Computed values

formula  symmetry  system  functional  remark  workfunction [eV]  lab value
(1 0 0)-oriented Co$_{4}$Pd$_{3}$ surface  C2/m, monoclinic  15.6 Å film  optB86b-vdW  -  4.90  -
ordered WTe$_{0.75}$S$_{1.25}$  -  free-standing 2D crystal  PBEsol  doubtful  4.95  -
(1 1 0)-oriented fcc cobalt surface  -  4.9 Å film  LDA  -  3.81  Co (fcc, Fm-3m): work function = 5 eV
vanadium(III) chloride  -  free-standing 2D crystal  PBEsol  -  5.61  -
(0 0 1)-oriented Ru$_{2}$Ir surface  C2/m, monoclinic  12.5 Å film  vdW-DF-cx  -  4.97  -
(1 0 0)-oriented LaFeSi surface  P4/nmm, tetragonal  4.0 Å film  PBEsol  -  2.95  LaFeSi (P4/nmm): work function = 3.2 eV (powder)
(1 0 0)-oriented titanium monoselenide surface  Pnma, orthorhombic  6.4 Å film  PBE  -  4.61  -
(1 0 0)-oriented monoclinic cobalt monogermanide surface  C2/m, monoclinic  11.4 Å film  PBEsol  -  4.56  -
(0 0 1)-oriented Ti$_{2}$NbN$_{3}$ surface  I4/mmm, tetragonal  6.4 Å film  r2SCAN+rVV10  -  3.04  -
Pt2S2SeTe  P3m1  sheet, 2 layers  LDA  doubtful  5.50  -
γ-TiCu  P4/nmm  (001) surface, 5.9 Å film  PBE  -  4.13  -
(0 1 0)-oriented C54-titanium disilicide surface  -  10.2 Å film  LDA  -  4.83  TiSi2 (Fddd): work function = 4.53 eV (photoemission in ultrahigh vacuum)
(1 1 1)-oriented pyrite-type magnesium ditelluride surface  Pa$\bar{3}$, cubic  8.2 Å film  LAK  -  4.88  -
manganese phosphorus trisulfide  C2/m, monoclinic  free-standing 2D crystal, 2 layers  LDA  not the ground state  5.34  MnPS3 (layered MPS3 structure, C2/m): work function = 5.45 eV (few layers, 13 layers, (001) face, ARPES secondary electron cutoff)
cobalt disilicide  -  (111)-oriented film, about 12 Å thick, with Cu for the outermost Si  PBEsol  -  4.54  -
(1 1 0)-oriented TiNbCN surface  P4/mmm, tetragonal  8.7 Å film  PBEsol  -  3.40  -